With a learned potential, on a structure that the potential relaxed and DFT didn't, we obtain for LiSrPt2P (P4/nmm) a MLIP-relaxed volume (no DFT relaxation) of 18.46 A^3/atom, an energy of formation ΔEf from a machine-learned interatomic potential at the geometry optimized with that potential rather than DFT of -0.672 eV/atom and a ΔE_MLIP vs. competing phases (MLIP-relaxed, not DFT-relaxed) of 220 meV/atom.
With a learned potential, on a structure that the potential relaxed and DFT didn't, we obtain for SnAlF5 (P4) a MLIP-relaxed volume (no DFT relaxation) of 13.84 A^3/atom, an energy of formation ΔEf from a machine-learned interatomic potential at the geometry optimized with that potential rather than DFT of -3.216 eV/atom and a ΔE_MLIP vs. competing phases (MLIP-relaxed, not DFT-relaxed) of 42 meV/atom.
Calculations on BiPtNa2 (F-43m) with a learned potential, on a structure that the potential relaxed and DFT didn't yield a MLIP-relaxed volume (no DFT relaxation) of 20.27 A^3/atom, an energy of formation ΔEf from a machine-learned interatomic potential at the geometry optimized with that potential rather than DFT of -0.213 eV/atom and a ΔE_MLIP vs. competing phases (MLIP-relaxed, not DFT-relaxed) of 145 meV/atom.
With a learned potential, on a structure that the potential relaxed and DFT didn't, we obtain for Li2Ti4N5 (P-3m1) a MLIP-relaxed volume (no DFT relaxation) of 9.04 A^3/atom, an energy of formation ΔEf from a machine-learned interatomic potential at the geometry optimized with that potential rather than DFT of -1.484 eV/atom and a ΔE_MLIP vs. competing phases (MLIP-relaxed, not DFT-relaxed) of 27 meV/atom.
With a learned potential, on a structure that the potential relaxed and DFT didn't, we obtain for OsMoSi (Pnma) a MLIP-relaxed volume (no DFT relaxation) of 14.08 A^3/atom, an energy of formation ΔEf from a machine-learned interatomic potential at the geometry optimized with that potential rather than DFT of -0.243 eV/atom and a ΔE_MLIP vs. competing phases (MLIP-relaxed, not DFT-relaxed) of 50 meV/atom.
Calculations on AlMoB3 (Cmcm) with a learned potential, on a structure that the potential relaxed and DFT didn't yield a MLIP-relaxed volume (no DFT relaxation) of 9.06 A^3/atom, an energy of formation ΔEf from a machine-learned interatomic potential at the geometry optimized with that potential rather than DFT of -0.177 eV/atom and a ΔE_MLIP vs. competing phases (MLIP-relaxed, not DFT-relaxed) of 106 meV/atom.
With a learned potential, on a structure that the potential relaxed and DFT didn't, we obtain for CdBa4Ge (P21/m) a MLIP-relaxed volume (no DFT relaxation) of 40.44 A^3/atom, an energy of formation ΔEf from a machine-learned interatomic potential at the geometry optimized with that potential rather than DFT of -0.367 eV/atom and a ΔE_MLIP vs. competing phases (MLIP-relaxed, not DFT-relaxed) of 39 meV/atom.
Calculations on AuLiCs3I5 (Cm) with a learned potential, on a structure that the potential relaxed and DFT didn't yield a MLIP-relaxed volume (no DFT relaxation) of 40.16 A^3/atom, an energy of formation ΔEf from a machine-learned interatomic potential at the geometry optimized with that potential rather than DFT of -1.317 eV/atom and a ΔE_MLIP vs. competing phases (MLIP-relaxed, not DFT-relaxed) of 58 meV/atom.
With a learned potential, on a structure that the potential relaxed and DFT didn't, we obtain for GeNbTe (P4/nmm) a MLIP-relaxed volume (no DFT relaxation) of 21.05 A^3/atom, an energy of formation ΔEf from a machine-learned interatomic potential at the geometry optimized with that potential rather than DFT of -0.431 eV/atom and a ΔE_MLIP vs. competing phases (MLIP-relaxed, not DFT-relaxed) of 73 meV/atom.
Calculations on Hf7O10F8 (Pc) with a learned potential, on a structure that the potential relaxed and DFT didn't yield a MLIP-relaxed volume (no DFT relaxation) of 12.15 A^3/atom, an energy of formation ΔEf from a machine-learned interatomic potential at the geometry optimized with that potential rather than DFT of -3.927 eV/atom and a ΔE_MLIP vs. competing phases (MLIP-relaxed, not DFT-relaxed) of 37 meV/atom.
Calculations on ZrOS (P4/nmm) with a learned potential, on a structure that the potential relaxed and DFT didn't yield a MLIP-relaxed volume (no DFT relaxation) of 13.46 A^3/atom, an energy of formation ΔEf from a machine-learned interatomic potential at the geometry optimized with that potential rather than DFT of -2.828 eV/atom and a ΔE_MLIP vs. competing phases (MLIP-relaxed, not DFT-relaxed) of -52 meV/atom. Experiment gives ZrOS (P213) a volume of 15.40 Å³/atom (diffraction).
Calculations on KB2F7 (P212121) with a learned potential, on a structure that the potential relaxed and DFT didn't yield a MLIP-relaxed volume (no DFT relaxation) of 13.56 A^3/atom, an energy of formation ΔEf from a machine-learned interatomic potential at the geometry optimized with that potential rather than DFT of -3.175 eV/atom and a ΔE_MLIP vs. competing phases (MLIP-relaxed, not DFT-relaxed) of 7 meV/atom.
With a learned potential, on a structure that the potential relaxed and DFT didn't, we obtain for Nb2O5 (P1) a MLIP-relaxed volume (no DFT relaxation) of 12.27 A^3/atom, an energy of formation ΔEf from a machine-learned interatomic potential at the geometry optimized with that potential rather than DFT of -2.835 eV/atom and a ΔE_MLIP vs. competing phases (MLIP-relaxed, not DFT-relaxed) of 22 meV/atom. Experimentally, Nb2O5 (C2/c) has a volume of 11.91 Å³/atom (diffraction). Experimentally, Nb2O5 (phase not stated) has a formation enthalpy of -1905 kJ/mol (298 K).
With a learned potential, on a structure that the potential relaxed and DFT didn't, we obtain for Lu3CaSb2O4 (Amm2) a MLIP-relaxed volume (no DFT relaxation) of 19.30 A^3/atom, an energy of formation ΔEf from a machine-learned interatomic potential at the geometry optimized with that potential rather than DFT of -2.805 eV/atom and a ΔE_MLIP vs. competing phases (MLIP-relaxed, not DFT-relaxed) of 152 meV/atom.
With a learned potential, on a structure that the potential relaxed and DFT didn't, we obtain for BeNa12Te3F8 (I-43m) a MLIP-relaxed volume (no DFT relaxation) of 17.12 A^3/atom, an energy of formation ΔEf from a machine-learned interatomic potential at the geometry optimized with that potential rather than DFT of -2.357 eV/atom and a ΔE_MLIP vs. competing phases (MLIP-relaxed, not DFT-relaxed) of 13 meV/atom.
Calculations on CdLi4As (P4/nmm) with a learned potential, on a structure that the potential relaxed and DFT didn't yield a MLIP-relaxed volume (no DFT relaxation) of 15.82 A^3/atom, an energy of formation ΔEf from a machine-learned interatomic potential at the geometry optimized with that potential rather than DFT of -0.539 eV/atom and a ΔE_MLIP vs. competing phases (MLIP-relaxed, not DFT-relaxed) of 92 meV/atom.
Calculations on Pb2OTe2F (P-4m2) with a learned potential, on a structure that the potential relaxed and DFT didn't yield a MLIP-relaxed volume (no DFT relaxation) of 24.92 A^3/atom, an energy of formation ΔEf from a machine-learned interatomic potential at the geometry optimized with that potential rather than DFT of -0.902 eV/atom and a ΔE_MLIP vs. competing phases (MLIP-relaxed, not DFT-relaxed) of 155 meV/atom.
With a learned potential, on a structure that the potential relaxed and DFT didn't, we obtain for Tl2K (P63/mmc) a MLIP-relaxed volume (no DFT relaxation) of 31.59 A^3/atom, an energy of formation ΔEf from a machine-learned interatomic potential at the geometry optimized with that potential rather than DFT of -0.134 eV/atom and a ΔE_MLIP vs. competing phases (MLIP-relaxed, not DFT-relaxed) of 21 meV/atom.
Calculations on K2GeTeO6 (P-31c) with a learned potential, on a structure that the potential relaxed and DFT didn't yield a MLIP-relaxed volume (no DFT relaxation) of 14.72 A^3/atom, an energy of formation ΔEf from a machine-learned interatomic potential at the geometry optimized with that potential rather than DFT of -1.624 eV/atom and a ΔE_MLIP vs. competing phases (MLIP-relaxed, not DFT-relaxed) of 133 meV/atom.
Calculations on Mg3BaSi (P63/mmc) with a learned potential, on a structure that the potential relaxed and DFT didn't yield a MLIP-relaxed volume (no DFT relaxation) of 26.97 A^3/atom, an energy of formation ΔEf from a machine-learned interatomic potential at the geometry optimized with that potential rather than DFT of -0.023 eV/atom and a ΔE_MLIP vs. competing phases (MLIP-relaxed, not DFT-relaxed) of 257 meV/atom.
Calculations on BeZnB2O5 (P21/c) with a learned potential, on a structure that the potential relaxed and DFT didn't yield a MLIP-relaxed volume (no DFT relaxation) of 9.04 A^3/atom, an energy of formation ΔEf from a machine-learned interatomic potential at the geometry optimized with that potential rather than DFT of -2.610 eV/atom and a ΔE_MLIP vs. competing phases (MLIP-relaxed, not DFT-relaxed) of 47 meV/atom.
Calculations on IrBeSi (Pnma) with a learned potential, on a structure that the potential relaxed and DFT didn't yield a MLIP-relaxed volume (no DFT relaxation) of 11.82 A^3/atom, an energy of formation ΔEf from a machine-learned interatomic potential at the geometry optimized with that potential rather than DFT of -0.574 eV/atom and a ΔE_MLIP vs. competing phases (MLIP-relaxed, not DFT-relaxed) of 3 meV/atom.
With a learned potential, on a structure that the potential relaxed and DFT didn't, we obtain for Ga2RuMg (Fm-3m) a MLIP-relaxed volume (no DFT relaxation) of 14.91 A^3/atom, an energy of formation ΔEf from a machine-learned interatomic potential at the geometry optimized with that potential rather than DFT of -0.148 eV/atom and a ΔE_MLIP vs. competing phases (MLIP-relaxed, not DFT-relaxed) of 213 meV/atom.
With a learned potential, on a structure that the potential relaxed and DFT didn't, we obtain for Zr3Mo2Si3B (P63/mcm) a MLIP-relaxed volume (no DFT relaxation) of 15.32 A^3/atom, an energy of formation ΔEf from a machine-learned interatomic potential at the geometry optimized with that potential rather than DFT of -0.746 eV/atom and a ΔE_MLIP vs. competing phases (MLIP-relaxed, not DFT-relaxed) of 78 meV/atom.
Calculations on AlIrMg (Cmcm) with a learned potential, on a structure that the potential relaxed and DFT didn't yield a MLIP-relaxed volume (no DFT relaxation) of 16.85 A^3/atom, an energy of formation ΔEf from a machine-learned interatomic potential at the geometry optimized with that potential rather than DFT of -0.530 eV/atom and a ΔE_MLIP vs. competing phases (MLIP-relaxed, not DFT-relaxed) of 141 meV/atom.
Calculations on TcLaAsO (P4/nmm) with a learned potential, on a structure that the potential relaxed and DFT didn't yield a MLIP-relaxed volume (no DFT relaxation) of 18.05 A^3/atom, an energy of formation ΔEf from a machine-learned interatomic potential at the geometry optimized with that potential rather than DFT of -1.967 eV/atom and a ΔE_MLIP vs. competing phases (MLIP-relaxed, not DFT-relaxed) of -14 meV/atom.
Calculations on Hg2TiS2 (P-3m1) with a learned potential, on a structure that the potential relaxed and DFT didn't yield a MLIP-relaxed volume (no DFT relaxation) of 21.49 A^3/atom, an energy of formation ΔEf from a machine-learned interatomic potential at the geometry optimized with that potential rather than DFT of -0.808 eV/atom and a ΔE_MLIP vs. competing phases (MLIP-relaxed, not DFT-relaxed) of 44 meV/atom.
With a learned potential, on a structure that the potential relaxed and DFT didn't, we obtain for GaZrSc (P63/mmc) a MLIP-relaxed volume (no DFT relaxation) of 19.95 A^3/atom, an energy of formation ΔEf from a machine-learned interatomic potential at the geometry optimized with that potential rather than DFT of -0.459 eV/atom and a ΔE_MLIP vs. competing phases (MLIP-relaxed, not DFT-relaxed) of 47 meV/atom.
With a learned potential, on a structure that the potential relaxed and DFT didn't, we obtain for Cs2LiAuI4 (Cm) a MLIP-relaxed volume (no DFT relaxation) of 39.16 A^3/atom, an energy of formation ΔEf from a machine-learned interatomic potential at the geometry optimized with that potential rather than DFT of -1.203 eV/atom and a ΔE_MLIP vs. competing phases (MLIP-relaxed, not DFT-relaxed) of 68 meV/atom.
With a learned potential, on a structure that the potential relaxed and DFT didn't, we obtain for Be3Zr4Si4B (P-6m2) a MLIP-relaxed volume (no DFT relaxation) of 13.93 A^3/atom, an energy of formation ΔEf from a machine-learned interatomic potential at the geometry optimized with that potential rather than DFT of -0.725 eV/atom and a ΔE_MLIP vs. competing phases (MLIP-relaxed, not DFT-relaxed) of 67 meV/atom.
Calculations on MgNaP (P63mc) with a learned potential, on a structure that the potential relaxed and DFT didn't yield a MLIP-relaxed volume (no DFT relaxation) of 19.31 A^3/atom, an energy of formation ΔEf from a machine-learned interatomic potential at the geometry optimized with that potential rather than DFT of -0.646 eV/atom and a ΔE_MLIP vs. competing phases (MLIP-relaxed, not DFT-relaxed) of 102 meV/atom.
With a learned potential, on a structure that the potential relaxed and DFT didn't, we obtain for Ba5Ge2I2F10 (P-3m1) a MLIP-relaxed volume (no DFT relaxation) of 23.31 A^3/atom, an energy of formation ΔEf from a machine-learned interatomic potential at the geometry optimized with that potential rather than DFT of -3.307 eV/atom and a ΔE_MLIP vs. competing phases (MLIP-relaxed, not DFT-relaxed) of 82 meV/atom.